HSE06@PBE predicts that Al4SeS3 in P3m1 (on the lattice of Ga4SeS3) has a calculated direct gap E_g,dir of 3.077 eV.
DFT (PBEsol) gives Fe4Co in Fmmm, #69 (remark: doubtful) a near-Fermi-level density of states (DOS, window half-width ≈ 0.2 eV) of 1.002 states/eV per atom.
rigid-ion Morse (force field) gives SnGe3O8 in C2/m, #12 a mean atomic volume of 10.0 Å³/atom.
hybrid DFT (HSE06) predicts that PbBr2 in P-3m1 has a calculated band gap E_g of 3.30 eV. As measured, PbBr2 (Pnma) has an optical gap of 3.97 eV (8 K, polarized reflectance).
DFT (PBE) predicts that MgZn4CuO6 in P3m1, #156 has a formation energy per atom of -1.44 eV atom⁻¹.
DFT (PBEsol) gives hexagonal GeO2 (-1.5% [1-100] uniaxial strain) an average lateral strain of 0.334 %.
DFT (PBEsol) predicts that LuNbO4 in P2/c, #13 has a mean atomic volume of 11.7 Å³/atom.
PBE+U predicts that Mg3GdNi8 in R3m, #160 has a mean atomic volume of 13.8 Å³/atom.
DFT (PBEsol) predicts that RuNiGe2 in Pmn21 (-3% biaxial strain in the (010) plane) has a mean atomic volume of 13.6 Å³/atom.
B3PW91 predicts that Cd3HgS3Se in Pm, #6 (uniaxial strain ∥ [001]: +3%, transverse dimensions constant) has a calculated direct gap E_g,dir of 1.495 eV.
MACE-MPA-0 (machine-learned potential) predicts that AgCoO2 in P4/mmm (remark: not the ground state; doubtful: it relaxed to a cell whose proportions differ from the given one's by over 8%) has a lowest Γ-point phonon frequency excluding acoustic modes (imaginary reported as negative) of 63.72 1/cm.
DFT (PBEsol) gives Li2TaNbSe6 in R3, #146 a calculated band gap E_g of 0.32 eV.